Experimentally, Si0.5Ge0.5 (diamond-type random alloy, Fd-3m) has a highest zone-centre phonon of 490 cm⁻¹ (film, 300 K, Raman scattering). PBEsol gives zinc blende SiGe (remark: without LO-TO splitting) a highest Γ-point phonon frequency of 406 1/cm.
PBEsol predicts that AuPd2RhMg4 (R-3m, no. 166) (uniaxial strain ∥ [0001]: +2%, transverse dimensions constant) (remark: without LO-TO splitting) has a highest Γ-point phonon frequency of 294 1/cm.
PBEsol predicts that Li3Cu (Fm-3m) (remark: without LO-TO splitting) has a highest Γ-point phonon frequency of 384 1/cm.
r2SCAN gives Hg2Au2Ba3As4 (P-3m1, no. 164) (remark: without LO-TO splitting) a highest Γ-point phonon frequency of 146 1/cm.
MACE-MPA-0 (machine-learned potential) predicts that In3SbSe2 (I4/mmm) (+2.4% uniaxial strain along [110], other dimensions held) (remark: without LO-TO splitting) has a highest Γ-point phonon frequency of 127 1/cm.
PBEsol predicts that Ag4S3O3 (P1, no. 1) (-1% (100) biaxial strain) (remark: without LO-TO splitting) has a highest Γ-point phonon frequency of 524 1/cm.
PBEsol predicts that TiZrN2O (C2/m, no. 12) (remark: without LO-TO splitting) has a highest Γ-point phonon frequency of 665 1/cm.
MACE-MPA-0 (machine-learned potential) gives FeReB2 (Amm2, no. 38) (remark: without LO-TO splitting) a highest Γ-point phonon frequency of 646 1/cm.
PBEsol predicts that Bi3Al3Cd2ZnTe3 (Cm, no. 8) (remark: without LO-TO splitting) has a highest Γ-point phonon frequency of 295 1/cm.
PBEsol predicts that MgCdHg4Te6 (P3m1) (+0.5% biaxial strain in the (0001) plane) (remark: without LO-TO splitting) has a highest Γ-point phonon frequency of 252 1/cm.
PET-OMat-S (machine-learned potential) gives SnCdPb2Te4 (P4mm, no. 99) (remark: without LO-TO splitting) a highest Γ-point phonon frequency of 117 1/cm.
r2SCAN predicts that Sc3ZnAl2 (P4/mmm) (-3% biaxial strain in the (110) plane) (remark: without LO-TO splitting) has a highest Γ-point phonon frequency of 326 1/cm.
PBEsol gives Sn2NaRbCl6 (R3, no. 146) (constrained to the KNaSn2Cl6 lattice) (remark: without LO-TO splitting) a highest Γ-point phonon frequency of 242 1/cm.
Experimentally, AlN (F-43m) has a highest zone-centre phonon of 646 cm⁻¹ (film, infrared spectroscopic ellipsometry). AM05 predicts that AlN (F-43m) (+3.6% shear strain between [001] and [110]) (remark: without LO-TO splitting) has a highest Γ-point phonon frequency of 662 1/cm.
N12 predicts that Bi2NbTa (Pmm2, no. 25) (remark: without LO-TO splitting) has a highest Γ-point phonon frequency of 222 1/cm.
PET-OMat-S (machine-learned potential) gives NiCo3 (Pm-3m, no. 221) (under 3 GPa pressure) (remark: without LO-TO splitting) a highest Γ-point phonon frequency of 262 1/cm.
BEEF-vdW predicts that HgP2 (P63/mmc, no. 194) (remark: doubtful: it relaxed to a cell whose proportions differ from the given one's by over 8%; without LO-TO splitting) has a highest Γ-point phonon frequency of 517 1/cm.
r2SCAN gives TaV2N3 (P4/mmm) (remark: without LO-TO splitting) a highest Γ-point phonon frequency of 672 1/cm.
HSE06 gives Mg2TaTi (P4/mmm, no. 123) (remark: doubtful; without LO-TO splitting) a highest Γ-point phonon frequency of 264 1/cm.
LDA gives ZnCd3S2Te2 (P3m1, no. 156) (under 6 GPa pressure) (remark: without LO-TO splitting) a highest Γ-point phonon frequency of 351 1/cm.
When MoSe2 (bilayer, P63/mmc) is measured, the highest zone-centre phonon is 354 cm⁻¹ (few layers, 2 layers, 4 K, near-resonant Raman). r²SCAN+D3(BJ) gives 3R-molybdenum diselenide (R3m, no. 160) ([1-100] axis strained uniaxially by +1%) (remark: without LO-TO splitting) a highest Γ-point phonon frequency of 353 1/cm.
HSEsol predicts that CuTi2Ge (P4/mmm, no. 123) (remark: without LO-TO splitting) has a highest Γ-point phonon frequency of 346 1/cm.
r2SCAN predicts that SiGeO4 (P1) (remark: without LO-TO splitting) has a highest Γ-point phonon frequency of 1117 1/cm.
PET-MAD-S 1.6 (machine-learned potential) predicts that K2NaI3 (I4/mmm, no. 139) (remark: without LO-TO splitting) has a highest Γ-point phonon frequency of 124 1/cm.